NbMoMn3P5 [#62] by r²SCAN+rVV10 → site magnetic moment (max.) 3.15 μB, μ_0M_s 0.00 T, abs(P(EF)) 0.00 %, magnetic energy difference ΔE = E_other − EFM (lowest-energy other order) -28 meV per magnetic atom
CaZn2CoTe4 [#62] by r2SCAN meta-GGA → site magnetic moment (max.) 2.32 μB, μ_0M_s 0.00 T, magnetic energy difference ΔE = E_other − EFM (lowest-energy other order) -14 meV per magnetic atom
Fe3Se4 [C2/m] by r2SCAN meta-GGA → site magnetic moment (max.) 3.27 μB, μ_0M_s 0.00 T, abs(P(EF)) 0.00 %, magnetic energy difference ΔE = E_other − EFM (lowest-energy other order) -162 meV per magnetic atom; vs lab value: ordered moment 2.89 μB (monoclinic Cr3S4 type, powder, for Fe, 4.2 K, neutron diffraction), saturation magnetisation 0.101 T (monoclinic, NiAs type with ordered vacancies, single crystal, 90 K, torque)
AgFeF5 [#12] by HSE06 hybrid DFT → site magnetic moment (max.) 4.07 μB, μ_0M_s 0.00 T, magnetic energy difference ΔE = E_other − EFM (lowest-energy other order) -128 meV per magnetic atom
orthorhombic lithium copper vanadate by r²SCAN+U → site magnetic moment (max.) 0.67 μB, μ_0M_s 0.00 T, magnetic energy difference ΔE = E_other − EFM (lowest-energy other order) -4 meV per magnetic atom; vs lab value: ordered moment 0.31 μB (orthorhombically distorted inverse spinel, single crystal, for Cu, elastic neutron diffraction), saturation moment per atom 0.1643 μB (single crystal, in a saturating field, along c, 1.3 K, pulsed-field magnetisation)
HgMn4Te4 [I4/mmm] by r²SCAN+rVV10 → site magnetic moment (max.) 4.19 μB, μ_0M_s 0.00 T, magnetic energy difference ΔE = E_other − EFM (lowest-energy other order) -339 meV per magnetic atom
SmCr2Si2 [#139] by DFT (PBEsol) (remark: 4f moments left out) → site magnetic moment (max.) 1.82 μB, μ_0M_s 0.00 T, abs(P(EF)) 0.00 %, magnetic energy difference ΔE = E_other − EFM (lowest-energy other order) -129 meV per magnetic atom
HoFeC2 [Amm2] by r2SCAN meta-GGA (remark: 4f moments left out) → site magnetic moment (max.) 1.65 μB, μ_0M_s 0.00 T, abs(P(EF)) 0.00 %, magnetic energy difference ΔE = E_other − EFM (lowest-energy other order) -11 meV per magnetic atom